{"compound": "Sn₃S₄Se₂", "space_group": "Cm, no. 8", "system": "freestanding sheet, N = 2 layers", "method": "PBE+D3(BJ)", "remark": "doubtful", "ionization energy [eV]": 6.4}
{"compound": "NbMo₃Se₅Te₃", "space_group": "P3m1, no. 156", "system": "point defect As_Se (site 4 of 5), doped with 20% arsenic", "method": "rev-vdW-DF2", "remark": "doubtful", "density of states within about 0.4 eV of the Fermi level [states/eV per atom]": 0.455, "spin polarisation near the Fermi level [%]": -1.72}
{"compound": "CaMgH4", "space_group": "P21/m", "system": "neutral Ca vacancy, 24-atom cell", "method": "LDA", "theoretical widest gap near the Fermi level [eV]": 1.525, "theoretical gap between filled and empty levels [eV]": 1.525}
{"compound": "GeSe₂O₆", "space_group": "P2₁/c, no. 14", "observed": "band gap = 5.27 eV (powder, optical diffuse reflectance)", "method": "r2SCAN", "theoretical smallest direct gap [eV]": 4.737}
{"compound": "D019 Ti₃Sn", "system": "(0001) slab, film thickness 9.4 Å", "method": "PBEsol", "work function [eV]": 4.4}
{"compound": "WTiO₄", "space_group": "I4̄m2, no. 119", "system": "(100) slab, film thickness 3.9 Å", "method": "LDA", "work function [eV]": 4.5}
{"compound": "CoAg", "space_group": "R3̄m, no. 166", "method": "r2SCAN", "density of states within about 0.4 eV of the Fermi level [states/eV per atom]": 0.602, "spin polarisation near the Fermi level [%]": -56.38, "largest spin moment on one atom [μB]": 2.011}
{"compound": "KLaTi2O6", "space_group": "I-42m", "method": "vdW-DF-cx", "remark": "doubtful", "hole mass (harmonic mean over directions) [m_e]": 1.192}
{"compound": "WTiC₂", "space_group": "R3̄m, no. 166", "system": "(112̄0) slab, film thickness 4.6 Å", "method": "PBEsol", "work function [eV]": 4.3}
{"compound": "ordered Ga₀.₅Al₀.₅N", "space_group": "P3m1, no. 156", "system": "(112̄0) slab, film thickness 7.9 Å", "method": "PBE+D4", "electron affinity [eV]": 3.5}
{"compound": "Mg₂Ag₃In₃", "space_group": "P6̄m2, no. 187", "system": "neutral point defect Agᵢ, 24 atoms per supercell", "method": "PBE", "largest shift of a host atom [Å]": 1.626}
{"compound": "ordered Ga₀.₆Al₀.₄As₀.₈Sb₀.₂", "space_group": "Imm2, no. 44", "system": "(010) slab, film thickness 4.1 Å", "method": "PBE", "surface energy [J/m²]": 0.5}
{"compound": "α-GeSe", "space_group": "Pnma, no. 62", "system": "freestanding sheet, N = 3 layers", "observed": "GeSe (Pnma): electron affinity = 4.27 eV (ionisation energy less the band gap)", "method": "PBE0@PBE", "electron affinity [eV]": 3.1}
{"compound": "wurtzite AlP", "method": "PBE", "volume [Å³ per atom]": 21}
{"compound": "Ge₂BiSbS₅", "space_group": "Cm, no. 8", "method": "HSE03", "remark": "doubtful: it includes the strain energy of another functional's geometry", "energy of mixing from Ge2Sb2S5 and Ge2Bi2S5 in the Cm structure [meV/atom]": -0.055}
{"compound": "ZrSnO4", "space_group": "I41/amd", "system": "(001) surface, 5.2 Å film", "method": "PBEsol", "work function [eV]": 6.3}
{"compound": "Sr₂MgWO₆", "space_group": "I4/m, no. 87", "system": "(100) slab, film thickness 5.5 Å", "method": "CHGNet 0.3.0 (machine-learned potential)", "surface energy [J/m²]": 1.0}
{"compound": "rock-salt KCl", "space_group": "Fm-3m", "observed": "formation enthalpy = -436.75 kJ/mol, or -2.2633 eV/atom (298.15 K)", "method": "LDA", "formation energy [eV per atom]": -2.1}
{"compound": "ordered CdTe₀.₇₅S₀.₂₅", "space_group": "P4̄3m, no. 215", "method": "PBEsol", "shear modulus (Hill average) [GPa]": 14.60, "Young's modulus (Hill average) [GPa]": 39.60, "energy of mixing from CdTe and CdS in the F-43m structure [meV/atom]": 25.75, "Poisson's ratio (Hill average)": 0.356, "longitudinal speed of sound in a polycrystal [km/s]": 3.393, "transverse speed of sound in a polycrystal [km/s]": 1.605}
{"compound": "ordered CdS₀.₇₅Se₀.₂₅", "space_group": "Cm, no. 8", "system": "(010) slab, film thickness 6.4 Å", "method": "PBE+D3", "ionization energy [eV]": 5.9}
{"compound": "CdSiS₃", "space_group": "P3m1, no. 156", "system": "freestanding sheet, layer count 1", "method": "PBE+D3(BJ)", "density of states at the Fermi level [states/eV per atom]": 0.322}
{"compound": "BaSi", "space_group": "Cmcm, no. 63", "system": "(100) slab, film thickness 5.0 Å", "method": "optB88-vdW", "density of states within about 0.2 eV of the Fermi level [states/eV per atom]": 0.731}
{"compound": "Fe₂CoAu", "space_group": "Pmmm, no. 47", "system": "(110) slab, film thickness 4.3 Å", "method": "PBE", "magnetic moment [μB per atom]": 1.9}
{"compound": "Nb₂C", "space_group": "P3̄m1, no. 164", "system": "(112̄0) slab, film thickness 12.5 Å", "method": "PBE", "mean distance to the nearest neighbour [Å]": 2.145, "distance between the film's outermost nuclei [Å]": 10.81, "shortest distance between two atoms [Å]": 2.087}